{"compound": "antiperovskite Li₃OBr", "method": "r²SCAN", "volume [Å³/atom]": 12.3, "observed": "volume 13.35 Å³/atom (diffraction)"}
{"compound": "orthorhombic Ga₃Cu₃Se₄Br₄", "space_group": "I222", "method": "r²SCAN+D4", "volume [Å³/atom]": 24.4}
{"compound": "cotunnite-type PbBr₂", "method": "r²SCAN+rVV10", "volume [Å³/atom]": 30.3, "observed": "volume 30.34 Å³/atom (diffraction)"}
{"compound": "tetragonal ZnMo₃Ti₄", "space_group": "P4mm", "method": "GGA-PBE", "volume [Å³/atom]": 16.1}
{"compound": "monoclinic VZnSrN₃", "space_group": "Cc", "method": "BEEF-vdW", "volume [Å³/atom]": 14.4}
{"compound": "cubic TiH₃", "space_group": "Pm3̄n", "method": "LDA", "volume [Å³/atom]": 5.4}
{"compound": "hexagonal AuBaGe", "space_group": "P6̄m2", "method": "r²SCAN", "volume [Å³/atom]": 28.2}
{"compound": "tetragonal Ag₂TcSc₂", "space_group": "P4/mmm", "method": "r²SCAN", "volume [Å³/atom]": 18.1}
{"compound": "tetragonal BeWB", "space_group": "I4₁md", "method": "GGA-PBEsol", "volume [Å³/atom]": 9.2}
{"compound": "tetragonal HgMg₂Ca₂", "space_group": "I4/mmm", "method": "r²SCAN", "volume [Å³/atom]": 30.2}
{"compound": "monoclinic ordered Hg₀.₅Zn₀.₅I₂", "space_group": "P2₁/m", "method": "vdW-DF-cx", "volume [Å³/atom]": 37.8}
{"compound": "K4Hg3Sn3F18", "space_group": "P-3", "method": "r²SCAN+rVV10", "volume [Å³/atom]": 16.7}
{"compound": "trigonal SnBiLiI₆", "space_group": "P312", "method": "r²SCAN+rVV10", "volume [Å³/atom]": 38.5}
{"compound": "cubic SnPd₂Li", "space_group": "Fm3̄m", "method": "r²SCAN", "volume [Å³/atom]": 15.6, "observed": "volume 15.36 Å³/atom (diffraction)"}
{"compound": "hexagonal MoB₂", "space_group": "P6₃/mmc", "method": "r²SCAN", "volume [Å³/atom]": 9.5, "observed": "MoB2 (P6/mmm): volume 8.27 Å³/atom (diffraction)"}
{"compound": "trigonal NbCa₂ON₂", "space_group": "P3̄m1", "method": "r²SCAN+rVV10", "volume [Å³/atom]": 12.4}
{"compound": "HfZrSe6", "space_group": "Pm", "method": "HSE06+D3", "volume [Å³/atom]": 22.4}
{"compound": "rhombohedral Pt₂SbTe", "space_group": "R3̄m", "method": "r²SCAN+rVV10", "volume [Å³/atom]": 22.5}
{"compound": "rhombohedral PtSr₂Br₂", "space_group": "R3̄m", "method": "rev-vdW-DF2", "volume [Å³/atom]": 33.1}
{"compound": "tetragonal MgCaPH", "space_group": "P4/nmm", "method": "r²SCAN", "volume [Å³/atom]": 17.5}
{"compound": "rhombohedral InSiTe₃", "space_group": "R3̄", "method": "r²SCAN", "volume [Å³/atom]": 32.9}
{"compound": "Cs2SiB4O9", "space_group": "C2", "method": "r²SCAN", "volume [Å³/atom]": 14.2}
{"compound": "cubic Pb₄AuNi₃Zr₄", "space_group": "P4̄3m", "method": "r²SCAN", "volume [Å³/atom]": 20.8}
{"compound": "tetragonal Pb₂Tl₄TbNa", "space_group": "I4/mmm", "method": "GGA-PBEsol", "volume [Å³/atom]": 26.8}